Computed values

2H-Si0.5Ge0.5; LDA; bulk modulus 86 GPa
ReW2Ta in F-43m, cubic; PET-OMat-S (machine-learned potential); bulk modulus 283 GPa
B2 CdSc in Pm-3m, cubic; PET-OMat-S (machine-learned potential); bulk modulus 65 GPa
rock-salt ZrN in Fm-3m, at 10 GPa; LDA; bulk modulus 326 GPa; vs observed: ZrN (Fm-3m) at ambient pressure: bulk modulus = 248 GPa
Pd4WNb3Si4 in Pm, monoclinic; MACE-MPA-0 (machine-learned potential); bulk modulus 218 GPa
Al2CuNi in Cmmm, orthorhombic; SevenNet-l3i5 (machine-learned potential); bulk modulus 132 GPa
GaLiSiO4 in C2/m, monoclinic; MACE-MPA-0 (machine-learned potential); bulk modulus 125 GPa
Ba2GaSbO6 in P4/mmm; PBEsol; bulk modulus 143 GPa
ordered AlAs0.5Sb0.5 in P3m1, trigonal; PET-MAD-S 1.6 (machine-learned potential); bulk modulus 59 GPa
Cd3SeTe2 in P3m1, trigonal; Stillinger-Weber (force field); bulk modulus 46 GPa
InSbSTe2 in R3m, rhombohedral; LDA (remark: doubtful: the cell is unstable against strain in DFT); bulk modulus 49 GPa
rock-salt HfN in Fm-3m, cubic; PBE+SOC; bulk modulus 265 GPa; vs observed: bulk modulus = 260 GPa
ordered Al0.25In0.75N in Pm-3m, cubic, on the lattice of ScIn3N4; r²SCAN; bulk modulus 156 GPa
rock-salt GaAs; MACE-MPA-0 (machine-learned potential); bulk modulus 74 GPa; vs observed: GaAs (cubic, F-43m): bulk modulus = 75 GPa
Hf2SiN4 in Cc, monoclinic; PET-OMat-S (machine-learned potential); bulk modulus 158 GPa
Cd3BeS3Se in R3m, rhombohedral; PET-OMAD-S (machine-learned potential); bulk modulus 61 GPa
CoBi in P63/mmc; PET-OMat-S (machine-learned potential); bulk modulus 88 GPa
GaFe3N in Pm-3m, cubic; MACE-MPA-0 (machine-learned potential); bulk modulus 175 GPa
rock-salt TaC in Fm-3m; LAK; bulk modulus 331 GPa; vs observed: bulk modulus = 330 GPa
TiZrS2Se2 in P3m1, trigonal; PBE+D3(BJ); bulk modulus 42 GPa
Pd in Fm-3m; optB86b-vdW; bulk modulus 189 GPa; vs observed: bulk modulus = 181 GPa (fcc, 298 K)
TiO in Pm-3m, cubic; PBE; bulk modulus 208 GPa
Hg2ZnSTe2 in P3m1, trigonal; MACE-MPA-0 (machine-learned potential); bulk modulus 39 GPa
GaBNAs in R3m; PET-MAD-S 1.6 (machine-learned potential); bulk modulus 142 GPa
In3TiN4 in Pm-3m, cubic; GFN1-xTB (tight binding); bulk modulus 117 GPa
TiSi in Fm-3m, cubic; MACE-MPA-0 (machine-learned potential); bulk modulus 114 GPa
PtTiMo6 in Pm-3, cubic; PET-OMAD-S (machine-learned potential); bulk modulus 244 GPa
AgCuAl in P3m1; MACE-MPA-0 (machine-learned potential); bulk modulus 94 GPa
In3P2As in I-4m2, tetragonal; PBE+D3(BJ); bulk modulus 62 GPa
CdMg2AsCl3 in P4/mmm, tetragonal; PET-OMAD-S (machine-learned potential); bulk modulus 54 GPa
RuAs2 in Pnnm, orthorhombic, on the lattice of FeAs2; PET-MAD-S 1.6 (machine-learned potential); bulk modulus 253 GPa
ordered GaTe0.25Se0.75 in P3m1, trigonal; PET-OMAD-S+D3(BJ) (machine-learned potential); bulk modulus 37 GPa